DFT results

Formula & Symmetry & Method & Result & observed \\
\hline
monoclinic MnSrO$_{3}$ & C2/c & hybrid DFT (HSE06) & computed band gap 4.0 eV & MnSrO3 (4H hexagonal perovskite, P63/mmc): band gap 2.5 eV (film, UV-Vis transmission) \\
cubic SnIrTa$_{6}$ & Pm$\bar{3}$ & DFT (r2SCAN) & interband ε2 (3 eV) 19; interband ε2 (5 eV) 12 & - \\
monoclinic PtHf$_{2}$P & P2$_{1}$/m & DFT (r2SCAN) & formation energy -1.2 eV per atom & - \\
orthorhombic Sc$_{3}$Sb$_{2}$Se & Immm & DFT (r2SCAN) & volume 24 Å³ per atom & - \\
Ge1 H1 Li1 Sr2 & No. 11 & DFT (r2SCAN) & formation energy -0.6 eV per atom & - \\
triclinic C$_{15}$H$_{17}$ClCuN$_{2}$O$_{2}$ & P$\bar{1}$ & r2SCAN+rVV10 & mean Bader basin volume (N) 11.7 Å³; mean Bader basin volume (H) 6.2 Å³; mean Bader basin volume (Cu) 12.0 Å³; mean Bader basin volume (C) 9.6 Å³; mean Bader basin volume (O) 15.2 Å³; mean Bader basin volume (Cl) 32.4 Å³ & - \\
orthorhombic CoCsO$_{2}$ & Cmce & r2SCAN+U & gap slope with pressure -19.3 meV/GPa; computed gap slope with log volume 0.72 eV; computed least direct gap slope with log volume 0.46 eV; log moment slope with log volume 0.05; hydrostatic bulk modulus 37.2 GPa & - \\
L12 SnPt$_{3}$ & Pm$\bar{3}$m & DFT (r2SCAN) & colour CIELAB (L*) 83; colour CIELAB (a*) -1; colour CIELAB (b*) 3; colour CIELAB (C*) 3 & - \\